| compound | symmetry | functional | result | experiment |
|---|---|---|---|---|
| K3Ti2V2F13 | I4/mmm | r²SCAN+U | cell volume per atom 13.4 A^3/atom | - |
| CoSe | F-43m | DFT (r2SCAN) | cell volume per atom 21.0 A^3/atom | CoSe (P63/mmc): volume = 15.12 Å³/atom (diffraction) |
| LuOBr | P4/nmm, no. 129 | an optimally tuned hybrid (PBE-based, with a spin-orbit correction) | theoretical optimally tuned hybrid-functional separation between the lowest direct gap and the fundamental gap 0.00 eV | - |
| Ni2PdO4 | Fd-3m | DFT (r2SCAN) | formation energy -0.80 eV atom⁻¹ | - |